DFT results

1. Cu (copper), (001)-oriented surface, 14.3 Å thin film: PBE+D3(BJ) electronic DOS in a window of about ±0.2 eV centered on the Fermi energy 0.281 states/eV per atom
2. NiSe (nickel(II) selenide) [P4/nmm, no. 129], nanosheet, N = 3 layers: LDA electronic DOS in a window of about ±0.2 eV centered on the Fermi energy 1.111 states/eV per atom
3. Ru$_2$HgSi [P4/mmm, no. 123]: GGA-PBE (remark: without LO-TO splitting) ω$_{max}$(Γ) 323 cm-1
4. TiMoS$_2$Se$_2$ [P$\bar{6}$m2, no. 187], neutral Mo on the Ti site, 24-atom supercell, referenced to the pure elements: MACE-MPA-0 (machine-learned potential) (remark: doubtful: it includes the strain energy of another functional's geometry) E$_f$ 0.87 eV
5. Nb$_3$Sn (triniobium tin) [Pm$\bar{3}$m, no. 221]: GGA-PBE atomic volume 19.0 Å^3/atom [experiment: Nb3Sn (Pm-3n): volume 18.64 Å³/atom (diffraction)]
6. (110) B3 beryllium telluride surface, 11.9 Å thin film: LDA EA 3.77 eV
7. ThTiB$_4$ [Cmmm, no. 65], neutral Ti vacancy, 24-atom supercell, referenced to the pure elements: r²SCAN E$_f$ 4.04 eV
8. InGa$_2$Al$_3$P$_6$ [P31m, no. 157], neutral Al vacancy, simulation box of 36 atoms: BLYP net spin magnetic moment per cell 1.074 μ_B, highest spin moment of any atom 0.290 μ_B
9. PtGe$_2$ (platinum digermanide) [Pnnm, no. 58], (010)-oriented surface, 6.2 Å thin film: optB88-vdW electronic DOS in a window of about ±0.2 eV centered on the Fermi energy 0.572 states/eV per atom
10. β-zirconium nitride chloride, nanosheet, N = 2 layers: LDA cleavage energy E$_{cl}$ 0.22 J m-2
11. C [Fd-3m]: GGA-PBEsol isotropic shear modulus μ (Hill approximation) 529.5 GPa, polycrystalline Young's modulus (Hill) 1144 GPa, elastic stiffness coefficient c$_{11}$ 1076 GPa, elastic stiffness coefficient c$_{12}$ 143.5 GPa, elastic stiffness coefficient c$_{44}$ 576.6 GPa, Poisson's ratio (Voigt–Reuss–Hill average) 0.080 [experiment: shear modulus 535 GPa (diamond, isotropic average), Young's modulus 1000 GPa (diamond), C11 1076 GPa (diamond, single crystal, 293 K, ultrasonic), C12 125 GPa (diamond, single crystal, 298 K, adiabatic), C44 576 GPa (diamond, 300 K), Poisson's ratio 0.07 (diamond, CVD)]
12. (100) SrCu$_2$Sb$_2$ surface [P4/nmm, no. 129], 9.0 Å thin film: GGA-PBEsol mean nearest-neighbour distance 2.706 angstrom, film thickness t from the outermost nuclear positions 7.168 angstrom, shortest interatomic distance 2.538 angstrom
13. Au3AlGa2Te6 [Cm]: GGA-PBEsol ΔH$_f$ -0.15 eV/atom
14. In5AlP5As [P3m1]: GGA-PBE calculated widest DOS gap near the Fermi level E$_F$ 0.539 eV, calculated E$_{gap}$ (HOMO-LUMO) 0.539 eV
15. Mg$_2$SSe [R3m, no. 160]: PBEsol+D3(BJ) calculated bandgap energy 2.57 eV
16. NbPt$_2$Si$_3$ [Pmc2$_1$, no. 26], Ta substitutional on Nb, substitution level 1/4: GGA-PBEsol electronic DOS in a window of about ±0.4 eV centered on the Fermi energy 0.300 states/eV per atom
17. (010) TiVSi$_4$ surface [Amm2, no. 38], 3.5 Å thin film: AM05 work function 4.34 eV
18. Sn$_2$Ge$_2$TeSe$_3$, nanosheet: r2SCAN+rVV10 (remark: doubtful) IP 4.99 eV
19. InP (indium(III) phosphide), (110)-oriented surface, 10.5 Å thin film: revTPSS (remark: doubtful: it includes the strain energy of another functional's geometry) specific surface energy 0.59 J m-2 [experiment: surface energy 0.86 J/m² (single crystal, (110) face, indentation bend fracture)]
20. (11$\bar{2}$0) PtCu$_2$ surface [P$\bar{3}$m1, no. 164], 4.0 Å thin film: GGA-PBE specific surface energy 1.76 J m-2
21. Fe$_3$P (triiron phosphide) [I$\bar{4}$, no. 82], S substitutional on P, 12.5% S doping: GGA-PBE electronic DOS in a window of about ±0.4 eV centered on the Fermi energy 0.913 states/eV per atom, spin polarization around the Fermi energy -33.13 %, net spin magnetic moment per cell 45.53 μ_B, highest spin moment of any atom 2.247 μ_B
22. Cd$_2$AsP$_3$ [C2, no. 5], In substitutional on Cd, substitution level 1/8: GGA-PBEsol substitution energy E$_{sub}$ 0.44 eV
23. CdHgZn$_2$S$_4$ [P3m1, no. 156]: Stillinger-Weber (force field) (remark: without LO-TO splitting) ω$_{max}$(Γ) 450 cm-1
24. GaSc2N3 [P-3m1], Sn substituting for Ga, 1 in 4: MACE-MPA-0 (machine-learned potential) substitution energy E$_{sub}$ 1.32 eV